First-principles data

YAlCO (R-3m) by SevenNet-l3i5 (machine-learned potential) -> heat of formation -1.7 eV per atom
SO3 (Ama2) by HSE06+D3 (remark: doubtful) -> hole eff. mass (directional harmonic avg.) 6.715 mₑ
CoAgAl5 (R3m) by EAM (force field) (remark: doubtful: it relaxed to a cell whose proportions differ from the given one's by over 8%) -> compression modulus 95 GPa
scheelite-type SrMoO4 (I41/a), at a pressure of 8 GPa by DFT-HSE06 -> relative volume change -8.957 %
Mo3MnIr4 (Cmmm), on the lattice of V3MnIr4 by DFT-PBEsol -> net magnetic moment μ 0.2 Bohr magnetons per atom
α-AgGaO2 (R-3m), +1.6% uniaxial strain along [0001], other dimensions held by DFT-HSE06 (remark: doubtful) -> hole eff. mass (directional harmonic avg.) 0.707 mₑ
Lu2GeO2 (I4/mmm) by AM05 -> DOS within ~0.2 eV of EF 0.349 states/eV per atom
1T''-VTe2 (C2/m), -1% biaxial strain parallel to (010) by rev-vdW-DF2 -> DOS within ~0.2 eV of EF 0.555 states/eV per atom, strain energy per atom 1.353 meV atom⁻¹, mean biaxial stress (tension positive) -0.936 GPa
α-quartz SiO2 (P3221), under +1.5% shear between [0001] and [11-20] by DFT-PBEsol -> strain energy per atom 0.473 meV atom⁻¹, τ 0.796 GPa
ZnSc2O (R-3m) by DFT (LDA) -> θD from the mean sound velocity 490.8 K
Mg2CdPbSeTe3 (Pm) by EV93 -> hole eff. mass (directional harmonic avg.) 0.699 mₑ
In (Pm-3n) by DFT-r2SCAN -> DOS within ~0.2 eV of EF 0.502 states/eV per atom
V2RuIrRh8 (C2/m), under +1.2% shear between [100] and [010] by DFT-HSE06 -> DOS within ~0.4 eV of EF 0.613 states/eV per atom
PbHfSe3 (Amm2) by SCAN0 -> threshold energy for strong absorption (10 per micrometer) 3.075 eV, power reflection coefficient at 589 nm 27.62 %, n(589 nm) 3.215, Im(ñ) at 589 nm 0.000, n(193 nm) 1.928, Im(ñ) at 193 nm 2.237
ZnO (R3m), -3% biaxial strain parallel to (10-10) by DFT-HSE06 -> calculated band-gap energy 2.4 eV; vs experimental value: unstrained ZnO (hexagonal, P63mc): band gap 3.3 eV
MgCN2 (R-3m), -1% strain applied along the [0001] axis by r2SCAN+rVV10 -> hole eff. mass (directional harmonic avg.) 1.140 mₑ, strain energy per atom 1.335 meV atom⁻¹, uniaxial stress (tension positive) -3.799 GPa
Zr3Ta5N8 (Amm2), in the unit cell of Ta5Nb3N8 by DFT-HSE06 -> DOS within ~0.4 eV of EF 0.255 states/eV per atom
Ag2ZnSiTe4 (I-4), in the unit cell of Na2ZnSiTe4 by DFT-PBEsol -> average distance from each atom to its closest neighbor 2.719 Å, Ag-site bond length averaged over the 4 nearest neighbours 2.992 Å
LiBr (P63mc), at a pressure of 3 GPa by DFT-PBEsol -> lattice parameter a 3.994 Å, c 6.340 Å, crystal density 3.293 g/cc, average distance from each atom to its closest neighbor 2.421 Å; vs experimental value: LiBr (cubic, Fm-3m) at ambient pressure: density 3.46 g/cm³ (298 K)
ScAuSn (P-62m) by optPBE-vdW -> V/N 22 Å³ per atom; vs experimental value: ScAuSn (F-43m): volume 22.04 Å³/atom (diffraction)
TiWO5 (C2/c) by SevenNet-0 (machine-learned potential) -> compression modulus 51 GPa
2H-BaNiO3, -2% biaxial strain parallel to (0001) by DFT-r2SCAN -> hole eff. mass (directional harmonic avg.) 1.802 mₑ, mean biaxial stress (tension positive) -5.058 GPa
Nb2CoAl4 (Cm) by DFT-r2SCAN (remark: doubtful: the result may have an error that comes from the set-up or the analysis) -> mean distance between the Nb site and its first-shell neighbors 2.904 Å
C10H10O4S2 (P-1), at a pressure of 2 GPa by r2SCAN+D3(BJ) -> electron effective mass m* 1.43 mₑ
Mg2Pd6B (Fm-3m) by DFT-PBEsol -> heat of formation -0.6 eV per atom
Sr2Cu2Cr2TeS5 (Pm), in the unit cell of Ba2Cu2Cr2TeS5 by PET-OMat-S (machine-learned potential) -> G_VRH 21.31 GPa, isotropic Young's modulus in the Voigt–Reuss–Hill (VRH) scheme 53.95 GPa, Poisson's ratio from the Hill-averaged bulk and shear moduli 0.266, longitudinal sound velocity vl (polycrystalline) 3.936 km/s, aggregate shear-wave velocity VS 2.223 km/s, θD from the mean sound velocity 261.6 K
Ca3NiO4 (R-3c) by DFT-HSE06 -> calculated band-gap energy 3.5 eV
ZrRuCoGe (P42/mmc) by RPA@PBEsol (remark: doubtful: it includes the strain energy of another functional's geometry) -> configurational energy (F-43m ordering taken as zero) -21.83 meV atom⁻¹
TaNb2TiCo8 (P3m1) by AM05 -> DOS within ~0.4 eV of EF 1.520 states/eV per atom, spin polarization around the Fermi energy -11.55 %, largest atomic spin magnetic moment 0.996 μ_B
Fe3Au8 (C2/m), no spin by mBEEF -> DOS within ~0.4 eV of EF 0.972 states/eV per atom
V10CuAu (C2/m) by DFT-r2SCAN -> calculated band-gap energy 0.0 eV
Zr4IrZn3 (Pmmm) by DFT-PBEsol -> compression modulus 132 GPa